crystal & symmetry & system & measured & theory & remark & result \\
\hline
AlB2-type TiB2 & P6/mmm, No. 191 & neutral carbon interstitial defect (C_i), 24-atom cell, B-rich & - & PBEsol & doubtful: it includes the strain energy of another functional's geometry & defect formation energy 5.90 eV \\
Nb5C2N3 & P-6m2, No. 187 & - & - & PBEsol & - & lattice constant a 2.972 Å; lattice constant c 14.25 Å \\
2H-TaS2 & P63/mmc & sheet, 3 layers & - & LDA & - & density of states within about 0.2 eV of the Fermi level 0.754 states/eV per atom \\
copper oxide CuO & P42/mmc, No. 131 & (1 0 1)-oriented surface, 5.0 Å film & CuO (C2/c): work function = 5.34 eV (photoelectric threshold of semiconductor, surface possibly not fully clean) & r²SCAN & - & work function 5.67 eV \\
α-WSi2 & - & neutral silicon on the tungsten site (SiW), 27-atom cell, Si-rich & - & PBE & doubtful: it includes the strain energy of another functional's geometry & defect formation energy 3.80 eV \\
Ga3InAs3Sb & Cm, No. 8 & - & - & PBEsol & - & volume 25.5 Å³ per atom \\
bismuth telluride Bi2Te3 & R-3m, No. 166 & - & formation enthalpy = -79.1 kJ/mol (at 298 K, by electromotive force measurements) & r²SCAN+D3(BJ) & doubtful: it includes the strain energy of another functional's geometry & energy of formation -0.26 eV per atom \\
Ta3Ge4Si2 & C2 & (001) surface, 20.0 Å film & - & optB88-vdW & - & calculated band gap 0.00 eV \\
NaLaO2 & I41/amd & (001) surface, 8.5 Å film & - & HSE06@PBE & - & ionization potential 4.36 eV \\
gadolinium lutetium oxide GdLuO3 & P3m1, No. 156 & substitutional calcium on the lutetium site (CaLu), 16.7% Ca & - & PBEsol & - & lattice constant a 3.636 Å; lattice constant c 5.741 Å; mean distance from the doped site to its 4 nearest neighbours 2.269 Å; change in volume per atom 0.861 % \\
BaSrTi2O6 & I4mm & N substituting for O (6-fold site), 1 in 24 & - & PBEsol & - & lattice constant a 5.563 Å; lattice constant c 7.955 Å; mean distance from the doped site to its nearest neighbour 1.940 Å; change in volume per atom 0.220 % \\
MgZnO2 & Pmc21 & (010) surface, 5.6 Å film & - & r²SCAN+rVV10 & - & electron affinity 2.95 eV \\
LaPbBaPO6 & F-43m, No. 216 & - & - & PBEsol & doubtful & hole mass (harmonic mean over directions) 1.880 m_e \\
In5P2AsSb2 & Cm, No. 8 & (0 1 0)-oriented surface, 6.5 Å film & - & PBEsol & - & surface energy 0.56 J/m² \\
NiTiGeSi & Pmn21, No. 31 & (1 0 0)-oriented surface, 5.8 Å film & - & BLYP & - & density of states within about 0.2 eV of the Fermi level 0.773 states/eV per atom \\
Mo3Al intermetallic & Immm, No. 71 & - & - & LDA & - & density of states within about 0.2 eV of the Fermi level 0.742 states/eV per atom; mean Fermi velocity 3.840 10⁵ m/s \\